Simulation summary

RuFeP4 (space group No. 10) | PBEsol | V/N: 13 A^3/atom
IrNi3Si2 (space group No. 187) | PET-OMat-S (machine-learned potential) | V/N: 12 A^3/atom
Ag2HgSnS3Se (space group Pc) | PBEsol | V/N: 25 A^3/atom
Pd3In7 (space group No. 229), -1.2% uniaxial strain along [001] | PBEsol | V/N: 21 A^3/atom
C6H9FO4 (space group No. 19), at 2 GPa | rVV10 (remark: doubtful: the cell isn't fully relaxed) | V/N: 8 A^3/atom; vs measured: C6H9FO4 (P212121) at ambient pressure: volume = 8.98 Å³/atom (150 K, diffraction)
Nb5Te2 (space group No. 139) | rev-vdW-DF2 | V/N: 21 A^3/atom
Ga2RuIr (space group No. 225) | MACE-MPA-0 (machine-learned potential) | V/N: 14 A^3/atom
RhSiS (space group No. 14) | r²SCAN | V/N: 16 A^3/atom
Bi2AsSe2 (space group No. 12), at 2 GPa | r²SCAN+D3(BJ) | V/N: 26 A^3/atom
La2PdZnSb2O2 (space group No. 115) | PBEsol | V/N: 20 A^3/atom
ZnIn3AsTe4 (space group P1) | r²SCAN | V/N: 33 A^3/atom
Ni5Sn (space group No. 65), +2% biaxial strain in the (001) plane | r²SCAN | V/N: 12 A^3/atom
Ta5S8 (space group No. 12), at 3 GPa | r²SCAN+D3(BJ) | V/N: 17 A^3/atom
Na2HgMnCl6 (space group No. 146) | PET-OMat-S (machine-learned potential) | V/N: 25 A^3/atom
Mg3Y3CuSi2 (space group P-62m) | PET-MAD-S 1.6 (machine-learned potential) | V/N: 21 A^3/atom
RuAg2Cu3 (space group No. 156), +2.4% biaxial strain in the (0001) plane | PBEsol | V/N: 14 A^3/atom